{"formula": "Zn2GeO4", "sg": "R-3, No. 148", "measured": "refractive index = 1.769 (hexagonal, at 589 nm, in the basal plane)", "xc": "HSE06, of the electrons alone, at long wavelengths", "birefringence δ": 0.032, "optical index n": 1.745}
{"formula": "Y3CBi(130) slab", "sg": "Cmmm, No. 65", "xc": "DFT (r2SCAN)", "electron work function [eV]": 2.76}
{"formula": "Ca3PbSe4", "sg": "Pmmm", "xc": "DFT (r2SCAN)", "magnetic moment per atom [μB per atom]": 0.00}
{"formula": "Al4HgAs4S", "sg": "R3m, No. 160", "xc": "DFT (r2SCAN)", "compression modulus [GPa]": 72}
{"formula": "Sn3La6N2", "sg": "I4/mmm, No. 139", "xc": "hybrid DFT (HSE06)", "magnetic moment per atom [μB per atom]": 0.00}
{"formula": "CaRh2O4", "sg": "Pnma", "measured": "volume = 10.48 Å³/atom (diffraction)", "xc": "r2SCAN, at 300 K with vibrations", "r2SCAN volume at 300 K including vibrational effects [Å^3/atom]": 10.94}
{"formula": "SnTi2O6", "sg": "P4_2/mnm, No. 136", "xc": "G0W0 with spin-orbit coupling", "calculated band gap Eg [eV]": 3.41}
{"formula": "SnKAs", "sg": "P6_3mc, No. 186", "xc": "Boltzmann equation in r2SCAN+rVV10", "Wigner coherence term as a fraction of the total lattice thermal conductivity at 300 K (r2SCAN, Boltzmann transport) [%]": 2.04, "κph anisotropy ratio (max/min, 300 K, r2SCAN-BTE)": 1.85, "lattice thermal conductivity along the least conductive direction at 300 K (BTE, r2SCAN) [W/mK]": 2.19, "average frequency-normalised phonon linewidth at 300 K (Boltzmann transport, r2SCAN) [%]": 1.50, "mean phonon thermal conductivity κph at 300 K calculated using r2SCAN with van der Waals corrections [W/mK]": 3.4}